DFT results

formula; space group; system; experiment; theory; remark; result
Cd2HgZnS4; P3m1; -2% uniaxial strain along [11-20]; -; Stillinger-Weber (force field); -; volume 23.3 Å³ per atom
In2PSb; R3m; at 3 GPa; -; DFT (PBE); doubtful; density of states within about 0.2 eV of the Fermi energy 0.053 states/eV per atom
Ti2N2ClBr; #25; (001) plane strained biaxially by +1.5%, remaining dimensions unchanged; -; MACE-MPA-0+D3(BJ) (machine-learned potential); -; wavenumber of the lowest-lying optical phonon at the Brillouin zone centre (negative if imaginary) 80.87 cm-1
PbCdI4; #166; -; -; DFT (LDA); -; formation energy from the elements -0.95 eV atom⁻¹
M-YTaO4; C2/c; -; -; DFT (PBE); doubtful: it includes the strain energy of another functional's geometry; structural energy difference relative to the P-4m2 form -216.7 meV per atom
rock-salt SnSe; -; (110) plane strained biaxially by +2.4%, remaining dimensions unchanged; unstrained SnSe (Pnma): smallest direct gap = 1.3 eV (bulk); DFT (LDA); doubtful: the gap is so narrow that the bands may be crossed or inverted; theoretical direct band gap 0.046 eV
Mg6ZnS7; #166; -; -; DFT (PBEsol); -; "lattice constant a 3.647 Å; length of lattice vector c 62.47 Å; density ρ 3.016 g/cm³; average nearest-neighbor distance ⟨dNN⟩ 2.573 Å; shortest Zn–neighbor distance in the first coordination shell 2.534 Å; longest Zn bond length in the first coordination shell 2.534 Å"
Na3As-type Na3Sb; -; -; band gap = 1.1 eV (hexagonal, n-type photocathode); GW (G0W0@PBE); -; theoretical direct band gap 1.011 eV
CsSbF6; #148; -; volume = 18.62 Å³/atom (diffraction); DFT (PBEsol); -; volume 18.9 Å³ per atom
SrCd2As2; #164; -; -; AM05; -; volume 25.3 Å³ per atom
Ti2Nb2CN3; #47; (100) plane strained biaxially by +2%, remaining dimensions unchanged; -; DFT (PBEsol); doubtful: the k-mesh, or the interpolation on it, may be too coarse; density of states within about 0.2 eV of the Fermi energy 0.411 states/eV per atom
MoVC; P3m1; on the lattice of TaVC; -; DFT (PBEsol); -; "density of states within about 0.2 eV of the Fermi energy 0.539 states/eV per atom; average vF 4.197 10⁵ m/s"
Co3Ir; #123; -; -; DFT (PBEsol); -; formation energy from the elements 0.07 eV atom⁻¹
PdNiSi2; Pmn21; -1% biaxial strain in the (010) plane; -; DFT (PBE); -; "DOS at EF 0.325 states/eV per atom; total energy per atom referenced to zero strain 2.303 meV per atom; ⟨σ∥⟩ (tension positive) -2.538 GPa"
W2Mo2S7Se; #156; at 1 GPa; -; r2SCAN+D3(BJ); -; change in cell volume -1.973 %
La2YLuO6; Pm; -2% uniaxial strain along [001]; -; PBE0@PBE; -; theoretical energy gap 6.61 eV
rock-salt BaO; -; -; bulk modulus = 66.2 GPa (halite, isothermal); rSCAN; -; incompressibility 76 GPa
HfTiO4; I41md; at 15 GPa; -; revTPSS; -; electron effective mass 1.74 m0
Ge9Si; #119; (001) plane strained biaxially by +1.2%; -; GFN1-xTB (tight binding); -; volume 24.4 Å³ per atom
Pb2LaTaO6; #148; -; -; MACE-MPA-0+D3(BJ) (machine-learned potential); -; formation energy from the elements -2.53 eV atom⁻¹
ZrNbSi4; #13; -; -; AM05; doubtful: it includes the strain energy of another functional's geometry; formation energy from the elements -0.70 eV atom⁻¹
Ti6CN5; #12; -; -; DFT (PBEsol); -; density of states within about 0.4 eV of the Fermi energy 0.358 states/eV per atom
CaV2O6; #12; uniaxial strain ∥ [001]: -1%; -; DFT (PBEsol); -; theoretical energy gap 2.79 eV
B2 PdCu; #221; -; -; DFT (r2SCAN); -; average vF 4.368 10⁵ m/s
HfNbV2O8; P2/m; -; -; SCAN; -; total magnetic moment per atom 0.25 Bohr magnetons per atom
AlSe; -; sheet; -; DFT (PBEsol); doubtful; electron effective mass 0.50 m0
Mn3Co3GaGe; P4mm; -; -; DFT (PBEsol); -; "lattice constant a 3.823 Å; length of lattice vector c 6.307 Å; density ρ 8.718 g/cm³; average nearest-neighbor distance ⟨dNN⟩ 2.441 Å"
MnAl6; #63; -; -; DFT (PBEsol); -; volume 15.1 Å³ per atom
orthorhombic GeS; #62; +2% [001] uniaxial strain, lateral dimensions fixed; unstrained GeS (Pnma): band gap = 1.6 eV; rev-vdW-DF2; -; theoretical energy gap 1.25 eV
Bi-I; -; uniaxial strain ∥ [1-100]: -3%; -; DFT (r2SCAN); doubtful; density of states within about 0.2 eV of the Fermi energy 0.071 states/eV per atom
SrPbRu2O6; #121; -; -; vdW-DF-cx; -; theoretical energy gap 0.00 eV
ZrTiSi2; P21/m; -; -; MACE-MPA-0 (machine-learned potential); -; volume 16.3 Å³ per atom